Compound & Space group & Functional & Energy of Mn²⁺'s emission [eV] \\
\hline
Ca2Mg(BO3)2 & C2/m & a hybrid's calculation of manganese's light (HSE06 ΔSCF on r2SCAN+U's structure, scaled to measurement) & 1.81 \\